Simulation summary

With PET-MAD-S 1.6 (machine-learned potential), we obtain for rhombohedral Pt<sub>2</sub>Cd<sub>3</sub>Sn (R3m, No. 160) a ΔE<sub>f</sub> of -0.37 eV per atom.
With DFT-LDA, we obtain for orthorhombic TiTaWMo (Cmm2, No. 35) ((010) in-plane biaxial strain of -0.8%) a cell volume per atom of 15.6 Å³ per atom.
With hybrid DFT (HSE06), we obtain for a two-dimensional crystal of cadmium bromide (CdBr<sub>2</sub>) (under an in-plane biaxial strain of +1.5%) a computed lowest direct bandgap of 4.168 eV.
With DFT (PBE), we obtain for monoclinic ordered AlP<sub>0.5</sub>As<sub>0.5</sub> (Cm, No. 8) (keeping the Ga<sub>2</sub>PAs lattice) a static k value of 11.0.
Calculations on tetragonal CdCu<sub>2</sub>O<sub>3</sub> (I-4m2, No. 119) with PET-OMat-S (machine-learned potential) yield an elastic stiffness c44 of 30.13 GPa.
Calculations on tetragonal PbSiGe<sub>2</sub> (P-4m2, No. 115) ((001) in-plane biaxial strain of -1%) with DFT (r2SCAN) yield a cell volume per atom of 25.7 Å³ per atom.
Calculations on triclinic SnSeS (P1, No. 1) with PBE+D3(BJ) yield a length of lattice vector a of 6.499 Å, a b-axis lattice constant of 6.500 Å, a c of 7.002 Å, a ρ of 5.279 g/cm3, an avg. NN distance r<sub>NN</sub> of 2.626 Å and a shortest center-to-vertex distance in the Se coordination polyhedron of 2.699 Å.
With PBE+U, we obtain for tetragonal Ca<sub>2</sub>TiTaO<sub>6</sub> (P4/mmm, No. 123) (keeping the Sr<sub>2</sub>TiTaO<sub>6</sub> lattice) a DOS within ~0.2 eV of E<sub>F</sub> of 0.233 states/eV per atom.
Calculations on HfVO4 (P21/c) with MACE-MPA-0 (machine-learned potential) (remark: without LO-TO splitting) yield a maximum zone-center phonon frequency (no LO-TO splitting) of 768 cm⁻¹.
With DFT (PBE), we obtain for triclinic LiCuMn<sub>2</sub>O<sub>4</sub> (P-1, No. 2) ((001) in-plane biaxial strain of -3.6%) (remark: doubtful: the cells may differ in a second way, such as a distortion that only some of them made, so their differences needn't come from the stated change) a length of lattice vector a of 3.126 Å, a b-axis lattice constant of 5.050 Å, a c of 5.666 Å, a ρ of 4.576 g/cm3, an avg. NN distance r<sub>NN</sub> of 1.858 Å and a shortest center-to-vertex distance in the Cu coordination polyhedron of 1.834 Å.
Calculations on RuIrGa2 (P4/mmm) with PET-OMat-S (machine-learned potential) yield a modulus of rigidity (Hill average) of 86.98 GPa, an E<sub>Hill</sub> of 228.7 GPa, an elastic stiffness c11 of 338.5 GPa, an elastic stiffness c12 of 141.2 GPa, an elastic stiffness c13 of 140.3 GPa and an elastic stiffness c33 of 333.1 GPa.
In experiments on unstrained VAu4 (I4/m), the saturation moment per atom is 0.2 μB (approximate, one of several experimental values). With DFT (PBE), we obtain for VAu4 (I4/m) (-2.4% biaxial strain in the (110) plane) a magnetic moment per atom of 0.39 Bohr magnetons per atom.
As measured, GaSb (F-43m) has a shear modulus of 34.2 GPa (isotropic average of measured elastic constants), a Young's modulus of 88 GPa (zincblende, isotropic polycrystal average), a C11 of 88.5 GPa (ZnS type, single crystal, adiabatic), a C12 of 40.33 GPa (cubic, single crystal, 298 K), a C44 of 43.3 GPa (zincblende, single crystal) and a Poisson's ratio of 0.248 (isotropic average of measured elastic constants). Calculations on gallium antimonide (GaSb) with SevenNet-l3i5 (machine-learned potential) yield a modulus of rigidity (Hill average) of 16.98 GPa, an E<sub>Hill</sub> of 41.40 GPa, an elastic stiffness c11 of 41.31 GPa, an elastic stiffness c12 of 16.16 GPa, an elastic stiffness c44 of 20.77 GPa and a Poisson's ratio (Voigt–Reuss–Hill average) of 0.219.
Calculations on a two-dimensional crystal of lanthanum diiodide (LaI<sub>2</sub>) (under an in-plane biaxial strain of +0.8%) with PW91 yield a work function Φ of 3.99 eV.
With optB88-vdW, we obtain for ZrMoCN (R3m) (remark: doubtful: it includes the strain energy of another functional's geometry) a ΔE<sub>f</sub> of -0.99 eV per atom.
With PBE+D3(BJ), we obtain for cubic Ag<sub>2</sub>HgSi (F-43m, No. 216) a ΔE<sub>f</sub> of 0.33 eV per atom.
With DFT (PBEsol), we obtain for monoclinic CaMnSSe (Cm, No. 8) (-1.6% uniaxial deformation along [100]) a longest Se–neighbour distance in the first coordination sphere of 2.891 Å and a mean transverse strain ε<sub>trans</sub> of 0.499 %.
Calculations on hexagonal MnFeAs (P-62m, No. 189) ((0001) in-plane biaxial strain of +2%) with DFT (PBEsol) yield a computed band gap of 0.00 eV.
Calculations on Zr4Al3C6 (P63/mmc) (+2% uniaxial strain along [11-20]) with PET-OMat-S (machine-learned potential) yield a strain energy per atom of 5.254 meV per atom and a uniaxial stress (tension positive) of 6.712 GPa.
With DFT (PBEsol), we obtain for K5CuSe3 (P-62m) (-1.5% biaxial strain in the (0001) plane) a strain energy per atom of 2.831 meV per atom and an average in-plane stress (σ<sub>xx</sub> + σ<sub>yy</sub>)/2 (tensile > 0) of -0.855 GPa.
In experiments on unstrained SrNbO3 (Pnma), the volume is 13.07 Å³/atom (diffraction). Calculations on cubic perovskite SrNbO<sub>3</sub> ((001) in-plane biaxial strain of +1%) with DFT (r2SCAN) yield a cell volume per atom of 13.4 Å³ per atom.
Calculations on Si3Se2O4 (C2) with MACE-MPA-0 (machine-learned potential) yield a cell volume per atom of 18.2 Å³ per atom.
Calculations on monoclinic PbVN<sub>2</sub>F<sub>2</sub> (Pm, No. 6) with DFT (PBEsol) yield an average Pb-site bond length (6 nearest neighbors) of 2.378 Å.
Calculations on PbHg2ZnTe4 (Aem2) with HSE06@PBE yield a computed band gap of 0.91 eV.